Calculated properties

- terbium rhodium silicide TbRhSi3 in I4mm, +0.75% (001) biaxial strain: DFT (PBE) strain component in the direction normal to (001) -0.630 %
- SiGe in Cm, +1.2% biaxial strain in the (001) plane: GFN1-xTB (tight binding) average volume per atom 23 Å³ per atom
- BaZnSe2 in P3m1, at 0.5 GPa: HSE06@PBE computed direct band gap 1.787 eV
- Hf2Ag intermetallic in I4/mmm: r2SCAN+SOC density of states within about 0.2 eV of the Fermi energy 0.361 states/eV per atom, average electron speed at the Fermi level 4.793 10⁵ m/s
- LuLaRu6Sn4 intermetallic in P6/mmm, pressure: 3 GPa: DFT (PBE) magnetic moment 0.1 μB per atom
- KNi2Se2 in I4/mmm, +0.8% biaxial strain in the (001) plane: DFT-LDA density of states within about 0.2 eV of the Fermi energy 1.046 states/eV per atom
- Si5C3Ge2 in Imm2, +3% [001] uniaxial strain: PET-MAD-S 1.6 (machine-learned potential) average volume per atom 14 Å³ per atom
- ScAlO3 (scandium aluminate) in R3c, pressure: 7.5 GPa: rigid-ion Morse (force field) average volume per atom 10 Å³ per atom [observed: ScAlO3 (Pnma) at ambient pressure: volume 9.30 Å³/atom (293 K, diffraction)]
- tantalum molybdenum sulfide TaMoS4 in P-6m2: PET-OMAD-S (machine-learned potential) (remark: doubtful: it includes the strain energy of another functional's geometry) formation energy -1.0 eV atom⁻¹
- lanthanum bismuth iron oxide LaBiFe2O6 in R3: DFT (PBE) direction-averaged hole mass m_h (harmonic mean) 2.894 m_e, maximum spin magnetic moment on a single atom 3.696 μ_B
- copper indium aluminum selenide Cu2InAlSe4 in I-4: DFT (PBEsol) formation energy -0.5 eV atom⁻¹
- ordered Zr0.5Ti0.5O2 in Cmmm, +1.5% [001] uniaxial strain: hybrid DFT (HSE06) computed energy band gap 3.6 eV [observed: unstrained Zr0.5Ti0.5O2 (alloy, Pbcn): band gap 3.65 eV (diffuse reflectance at room temperature)]
- BiAsPI in P3m1, pressure: 2 GPa: CHGNet 0.3.0 (machine-learned potential) average volume per atom 28 Å³ per atom
- PbTiO2Se in Pmm2: SevenNet-0 (machine-learned potential) minimum optical phonon frequency ω_min at the Γ point (imaginary modes negative) -86.10 1/cm
- magnesium zinc oxide Mg2Zn5O7 in Cm, +1.2% (001) biaxial strain: SevenNet-0 (machine-learned potential) E_strain 2.369 meV atom⁻¹, average in-plane stress (tensile positive) 2.542 GPa
- CaCu2Si2 in I4/mmm, at 4 GPa: DFT-LDA average volume per atom 15 Å³ per atom [observed: CaCu2Si2 (I4/mmm) at ambient pressure: volume 16.32 Å³/atom (diffraction)]